According to r²SCAN, BaSiSb2O8 (space group C2/m, No. 12) has a formation energy per atom of -2.06 eV per atom.
At the DFT-LDA level, Fe3Pt4In (space group Pmmm) shows a N(E) within ~0.2 eV of EF of 0.677 states/eV per atom, a near-EF spin polarization of -40.12 %, a highest spin moment of any atom of 2.864 μB, a magnetocrystalline anisotropy constant K (K > 0 for an easy axis) of -5.360 MJ/m³ and an atomic orbital magnetic moment (most magnetic element) of 0.065 μB.
According to GGA-PBEsol, AgCr4MnSe8 (space group F-43m, No. 216) has a volume of 20.6 Å3/atom.
According to PBEsol+DMFT, MnGe (space group P213) has a calculated bandgap energy of 0.00 eV. In the lab, it shows a band gap of 0 eV (a metal, no gap).
At the DFT-LDA level, Ti3Ru2Cu (space group P4/mmm, No. 123) shows a N(E) within ~0.4 eV of EF of 0.700 states/eV per atom.
According to GGA-PBEsol, Nb2Co (space group P-3m1, No. 164) has a N(E) within ~0.2 eV of EF of 0.898 states/eV per atom, a near-EF spin polarization of 30.04 %, a highest spin moment of any atom of 0.962 μB, a magnetocrystalline anisotropy energy (MAE, easy axis positive) of 0.021 meV atom⁻¹, a magnetocrystalline anisotropy constant K (K > 0 for an easy axis) of 0.228 MJ/m³ and an atomic orbital magnetic moment (most magnetic element) of 0.051 μB.
At the GLLB-SC level, GaAl5P6 (space group P31m, No. 157) (+1% uniaxial strain along [11-20], other dimensions held) shows a calculated minimum direct energy gap of 3.309 eV.
At the rVV10 level, VW3S4Te4 (space group P3m1, No. 156) (remark: doubtful) shows a highest spin moment of any atom of 0.666 μB.
According to SOGGA, BeCu2GeS4 (space group I-4, No. 82) has an electron effective mass m* of 0.38 m_0.
At the r²SCAN level, Ta4C3P (space group R-3m, No. 166) (on the lattice of Zr4C3P) shows a bulk elastic modulus of 133 GPa.
At the r²SCAN level, TiCr2B4 (space group Immm, No. 71) shows a density ρ of 5.545 g/cm3, an average distance from each atom to its closest neighbor of 1.953 Å, an a-axis lattice constant of 2.971 Å, a lattice parameter b of 3.026 Å, a cell parameter along the c axis of 13.00 Å and an average of the 12 shortest interatomic distances from the Ti site of 2.325 Å.
At the GGA-PBEsol level, Ba2Au6SiGe (space group P4mm, No. 99) (at 6 GPa) (remark: doubtful: the k-mesh, or the interpolation on it, may be too coarse) shows a N(E) within ~0.2 eV of EF of 0.401 states/eV per atom.
At the HSE level, Au4Ga3Bi3 (space group P3m1) (+1% biaxial strain in the (0001) plane, other dimensions held) shows a calculated bandgap energy of 0.00 eV.
At the HSE level, davemaoite (CaSiO3) (space group Pm-3m, No. 221) (-2.25% biaxial strain in the (001) plane) shows a calculated bandgap energy of 6.14 eV.
According to OFR2, α-Sr2VO4 (space group I4/mmm) (-1% biaxial strain in the (100) plane) has a N(E) within ~0.2 eV of EF of 0.323 states/eV per atom, a near-EF spin polarization of 85.13 % and a highest spin moment of any atom of 0.839 μB.
At the PET-OMat-S (machine-learned potential) level, stannite Cu2ZnGeSe4 (space group I-42m, No. 121) (+2.25% biaxial strain in the (110) plane) shows a strain energy of 7.922 meV atom⁻¹ and a mean in-plane stress (negative in compression) of 2.438 GPa.
According to EV93, C16H6S6 (space group C2/c, No. 15) (remark: doubtful) has an electron effective mass m* of 3.72 m_0.
At the HSE level, Hg2Be3Se3Te2 (space group Cm, No. 8) (+2% uniaxial strain along [010]) shows a calculated bandgap energy of 1.44 eV.
At the DFT-LDA level, hexagonal LiO shows a calculated bandgap energy of 2.07 eV. When LiO (P63/mmc) is measured, the optical gap is 3.0 eV (powder, 295 K, UV/Vis diffuse reflectance).
At the HSE12s level, CrMoAs2 (space group Pmc21) (at 4 GPa) shows a N(E) within ~0.2 eV of EF of 0.386 states/eV per atom.
According to DFT-LDA, Mg3Y2Co2 (space group Cmmm, No. 65) (+2.4% shear strain between [100] and [010]) has a N(E) within ~0.2 eV of EF of 0.812 states/eV per atom.
At the GFN1-xTB (tight binding) level, ordered AlAs0.8Sb0.2 (space group I-4, No. 82) shows a volume of 22.3 Å3/atom.
At the GGA-PBEsol level, Al2B6N5P3 (space group P3m1, No. 156) (-1% uniaxial strain along [1-100]) shows a strain energy of 0.962 meV atom⁻¹ and a σ (uniaxial, tension positive) of -3.366 GPa.
According to r²SCAN, Co3Ir2Si5 (space group C2/m, No. 12) has an a-axis lattice constant of 13.05 Å, a lattice parameter b of 3.611 Å, a cell parameter along the c axis of 5.335 Å, a density ρ of 9.774 g/cm3, an average distance from each atom to its closest neighbor of 2.315 Å and an angle between the a and c axes of the conventional cell of 108.6 °.